Formula  Space group  Theory  Result  lab value
K<sub>2</sub>BaTiS<sub>4</sub>  I-42m  r2SCAN+rVV10  mass that the first step gives off as S 3.3 %  -
CoOsAs<sub>4</sub>  C2/m  r²SCAN  magnetic moment 0.0 μB/atom  -
Cr<sub>3</sub>O<sub>5</sub>  C2/c  r²SCAN  volume 10 Å³/atom  -
ThRhGe  Cmcm  r²SCAN  volume 21 Å³/atom  -
Mg(HSO<sub>4</sub>)<sub>2</sub>·H<sub>2</sub>O  P2/c  r2SCAN+D3  formation energy -1.5 eV/atom  -
NiZrI6  R3  r2SCAN+rVV10  volume 36 Å³/atom  -
Gd<sub>3</sub>CdN  Pm-3m  r²SCAN  density 8.53 g/cm³; energy above competing phases -21 meV/atom; cohesive energy 4.46 eV/atom; states at Fermi level 0.49 per eV per atom  -
Na<sub>2</sub>Cr<sub>2</sub>SiO<sub>6</sub>  Cm  PBE  magnetic moment 0.0 μB/atom  -
Cs<sub>2</sub>BaCaCl<sub>6</sub>  Fm-3m  r²SCAN  electronic permittivity by r2SCAN 2.52  -
Cs<sub>2</sub>AuAs  Cmcm  HSE06  theoretical band gap 1.4 eV  -
Y<sub>3</sub>SiTe<sub>6</sub>  Cccm  r²SCAN  density 5.07 g/cm³; energy above competing phases 10 meV/atom; cohesive energy 4.36 eV/atom  -
TmOs2  P63/mmc  PBE  bulk modulus 220 GPa  -
Li<sub>4</sub>NCl  R-3m  QSGW with the vertex  band gap by QSGW with the vertex 4.23 eV; least direct gap by QSGW with the vertex 4.31 eV  -
YCuZnAs2  P3m1  r2SCAN+rVV10  density 6.35 g/cm³; energy above competing phases 7 meV/atom; cohesive energy 4.07 eV/atom  -
LaIr<sub>3</sub>Si<sub>2</sub>  Cccm  r²SCAN  volume 17 Å³/atom  -
Sr<sub>3</sub>Sc<sub>2</sub>O<sub>5</sub>Cl<sub>2</sub>  I4/mmm  DD-r2SCANH with spin-orbit coupling  excess of the least direct gap over the band gap by DD-r2SCANH 0.28 eV  -
VO2  P21/c  r²SCAN  largest atomic moment 0.80 μB; magnetisation 0.35 T; lead of parallel spins over the best other order 16 meV per magnetic atom  -
Rh5Pd3P4  P-43m  r²SCAN  density 9.23 g/cm³; energy above competing phases 20 meV/atom; cohesive energy 5.12 eV/atom; states at Fermi level 0.29 per eV per atom  -
Cs<sub>2</sub>(N<sub>3</sub>)Br  P4/mmm  HSE06  theoretical band gap 5.1 eV  -
Si<sub>3</sub>N<sub>4</sub>  Pbam  r²SCAN  magnetic moment 0.0 μB/atom  -
LiH  F-43m  PBE  bulk modulus 27 GPa  LiH (Fm-3m): bulk modulus 32 GPa (polycrystal, 298 K, 7Li isotope, Voigt average of single-crystal constants, ultrasound)
Li<sub>2</sub>O  Fm-3m  r2SCAN0  volume 8 Å³/atom  volume 8.23 Å³/atom (diffraction)
CaIn<sub>2</sub>S<sub>4</sub>  Imma  r2SCAN+rVV10  volume 24 Å³/atom  CaIn2S4 (Fd-3m): volume 22.33 Å³/atom (diffraction)
Hf4Pt5Sn6  I-4  PBE  density 12.08 g/cm³; energy above competing phases 47 meV/atom; cohesive energy 5.63 eV/atom; states at Fermi level 0.17 per eV per atom  -
SrIr<sub>3</sub>Sn<sub>4</sub>  P4/mmm  r²SCAN  bulk modulus 120 GPa  -
YbMg<sub>2</sub>Sb<sub>2</sub>  P-3m1  PBE  density 5.46 g/cm³; energy above competing phases -84 meV/atom; cohesive energy 2.70 eV/atom; states at Fermi level 0.25 per eV per atom  -
KInSn<sub>2</sub>  P2<sub>1</sub>2<sub>1</sub>2<sub>1</sub>  r²SCAN  density 5.07 g/cm³; energy above competing phases -2 meV/atom; cohesive energy 2.70 eV/atom  -
ordered Ba<sub>0.5</sub>Sr<sub>0.5</sub>F<sub>2</sub>  P4/mmm  r²SCAN  density 4.64 g/cm³; energy above competing phases 16 meV/atom; cohesive energy 5.42 eV/atom  -
Li<sub>2</sub>NiAlO<sub>4</sub>  Imma  r²SCAN  magnetic moment 0.2 μB/atom  -
Ac<sub>2</sub>CoAl<sub>2</sub>O<sub>7</sub>  P-42<sub>1</sub>m  r2SCAN+U  density 6.37 g/cm³; energy above competing phases 54 meV/atom  -
KRuI3  P63/mmc  r2SCAN+rVV10  formation energy -0.6 eV/atom  -
GdScVB6  Pmma  PBE  largest atomic moment 6.89 μB; magnetisation 0.00 T; size of the spin polarisation at Fermi level 0.0 %; lead of parallel spins over the best other order -5 meV per magnetic atom  -